Calculated properties

Task: estimate the r2SCANh result for TaSbO<sub>4</sub> in No. 52.
Answer: formation enthalpy -2.42 eV atom⁻¹

Q: What does HSE06 give for Sb<sub>3</sub>O<sub>4</sub>Cl in No. 13?
A: The computed direct gap E<sub>g</sub>^dir is 4.03 eV.

Q: What does the Bethe-Salpeter equation for an X-ray absorption spectrum (on r2SCAN's bands) give for ZnAl<sub>2</sub>GeN<sub>4</sub> in No. 31 (remark: at one of N's 3 sites)?
A: The N K-edge XANES first-peak cross section (BSE) is 2.63 Mb.

Q: What does HSE06 give for ordered In<sub>0.5</sub>Ga<sub>1.5</sub>O<sub>3</sub> in No. 2?
A: The computed direct gap E<sub>g</sub>^dir is 3.85 eV.
In experiments on In0.5Ga1.5O3 (alloy, monoclinic beta-Ga2O3 type (dominant), C2/m), the band gap is 4.55 eV (film).